## B2 FeCo in Pm-3m
revTPSS results
maximum local magnetic moment: 2.83 μB
saturation magnetisation μ_0M_s: 2.42 T
magnitude of the spin polarisation of the Fermi-level density of states: 53 %
energy of the lowest non-ferromagnetic order relative to the ferromagnetic state: 226 meV per magnetic atom
expt.: ordered moment = 2.9 μB (for Fe), saturation magnetisation = 2.433 T (wairauite)

## Ho2Mg intermetallic in I4/mmm
r2SCAN+rVV10 results
remark: 4f moments left out
maximum local magnetic moment: 0.26 μB
saturation magnetisation μ_0M_s: 0.14 T
magnitude of the spin polarisation of the Fermi-level density of states: 18 %

## CrCuTeO6 in P21
r2SCAN+U results
remark: the magnetic order is undecided
maximum local magnetic moment: 1.85 μB
saturation magnetisation μ_0M_s: 0.00 T
magnitude of the spin polarisation of the Fermi-level density of states: 0.00 %
energy of the lowest non-ferromagnetic order relative to the ferromagnetic state: -46 meV per magnetic atom

## D022 Pt3V
r2SCAN meta-GGA results
maximum local magnetic moment: 1.37 μB
saturation magnetisation μ_0M_s: 0.00 T
magnitude of the spin polarisation of the Fermi-level density of states: 0.00 %
energy of the lowest non-ferromagnetic order relative to the ferromagnetic state: -21 meV per magnetic atom
expt.: saturation moment per atom = 0.025 μB (4.2 K, high-field magnetization to 150 kOe); Pt3V (phase not stated): ordered moment = 1 μB (for V, 1.7 K, atomically ordered)

## niobium vanadium oxide NbV2O6 in P1
r2SCAN+U results
maximum local magnetic moment: 1.45 μB
saturation magnetisation μ_0M_s: 0.00 T
energy of the lowest non-ferromagnetic order relative to the ferromagnetic state: -4 meV per magnetic atom

## barium copper indium fluoride BaCuInF7 in C2/c
r2SCAN meta-GGA results
remark: the magnetic order is undecided
maximum local magnetic moment: 0.76 μB
saturation magnetisation μ_0M_s: 0.08 T

## tungsten manganese boride W3MnB4 in Pmm2
r2SCAN meta-GGA results
maximum local magnetic moment: 2.52 μB
saturation magnetisation μ_0M_s: 0.39 T
magnitude of the spin polarisation of the Fermi-level density of states: 10 %
energy of the lowest non-ferromagnetic order relative to the ferromagnetic state: 7 meV per magnetic atom

## gadolinium nickel oxide GdNi2O4 in Fd-3m
r2SCAN+U results
maximum local magnetic moment: 6.80 μB
saturation magnetisation μ_0M_s: 1.40 T
magnitude of the spin polarisation of the Fermi-level density of states: 100 %
energy of the lowest non-ferromagnetic order relative to the ferromagnetic state: 12 meV per magnetic atom

## La4CoSn in F-43m
r2SCAN meta-GGA results
remark: the magnetic order is undecided
maximum local magnetic moment: 0.75 μB
saturation magnetisation μ_0M_s: 0.02 T
magnitude of the spin polarisation of the Fermi-level density of states: 2 %
energy of the lowest non-ferromagnetic order relative to the ferromagnetic state: -3 meV per magnetic atom

## HfTiAl intermetallic in P-3m1
r2SCAN meta-GGA results
maximum local magnetic moment: 1.29 μB
saturation magnetisation μ_0M_s: 0.17 T
magnitude of the spin polarisation of the Fermi-level density of states: 4 %
energy of the lowest non-ferromagnetic order relative to the ferromagnetic state: 33 meV per magnetic atom

## ZrVO4 in P2/c
r2SCAN+U results
maximum local magnetic moment: 0.77 μB
saturation magnetisation μ_0M_s: 0.00 T
energy of the lowest non-ferromagnetic order relative to the ferromagnetic state: -1 meV per magnetic atom

## Hg-1212 (Hg-1212)
r2SCAN meta-GGA results
maximum local magnetic moment: 0.47 μB
saturation magnetisation μ_0M_s: 0.00 T
energy of the lowest non-ferromagnetic order relative to the ferromagnetic state: -44 meV per magnetic atom

## uranium iridium germanide UIr2Ge2 in P4/nmm
r2SCAN meta-GGA results
maximum local magnetic moment: 2.34 μB
saturation magnetisation μ_0M_s: 0.00 T
magnitude of the spin polarisation of the Fermi-level density of states: 0.00 %
energy of the lowest non-ferromagnetic order relative to the ferromagnetic state: -125 meV per magnetic atom

## TmMn6Ge6 in P6/mmm
r2SCAN meta-GGA results
remark: 4f moments left out
maximum local magnetic moment: 2.44 μB
saturation magnetisation μ_0M_s: 0.00 T
magnitude of the spin polarisation of the Fermi-level density of states: 0.00 %
energy of the lowest non-ferromagnetic order relative to the ferromagnetic state: -20 meV per magnetic atom

## hafnium vanadium arsenide HfVAs in Pnma
r2SCAN meta-GGA results
remark: the magnetic order is undecided
maximum local magnetic moment: 0.70 μB
saturation magnetisation μ_0M_s: 0.00 T
magnitude of the spin polarisation of the Fermi-level density of states: 0.00 %
energy of the lowest non-ferromagnetic order relative to the ferromagnetic state: -2 meV per magnetic atom

## GdPt2Si2 in P4/nmm
r2SCAN+rVV10 results
remark: the magnetic order is undecided
maximum local magnetic moment: 7.09 μB
saturation magnetisation μ_0M_s: 0.00 T
magnitude of the spin polarisation of the Fermi-level density of states: 0.00 %
energy of the lowest non-ferromagnetic order relative to the ferromagnetic state: -2 meV per magnetic atom